Calculated properties

According to HSE06, Cd5MgS5Te (P3m1) has a computed direct band gap of 0.804 eV and a harmonic mean of the directional hole effective masses of 0.353 m_e.

At the GFN1-xTB (tight binding) level, tetradymite-type Bi2Te2Se (R-3m) (+4.5% uniaxial strain along [11-20], other dimensions held) shows an E(ε) − E(0) of 13.74 meV/atom and a σ_uniaxial (tensile > 0) of 3.186 GPa.

In experiments on ZrO2 (P21/c), the volume is 11.70 Å³/atom (diffraction). According to PET-OMat-S (machine-learned potential), baddeleyite (zirconium(IV) oxide) has an atomic volume of 12.0 Å³ per atom.

According to PBEsol, RuCo2Si4 (R-3m) has a formation energy per atom of -0.44 eV per atom.

At the TM level, TiAu2 (I4/mmm) (+3.6% shear strain between [100] and [001]) shows a magnetic moment of 0.13 μB/atom.

At the SCAN+rVV10 level, Hf2InTe4 (P2/m) (under uniaxial strain of +3% in the [010] direction) shows a N(E) within ~0.2 eV of EF of 0.416 states/eV per atom.

At the mBEEF level, Pd8Ge (I4/mmm) shows a formation energy per atom of -0.21 eV per atom.

According to rSCAN, Cd3PbTe4 (Pm-3m) (remark: doubtful: it includes the strain energy of another functional's geometry) has a formation energy per atom of -0.38 eV per atom.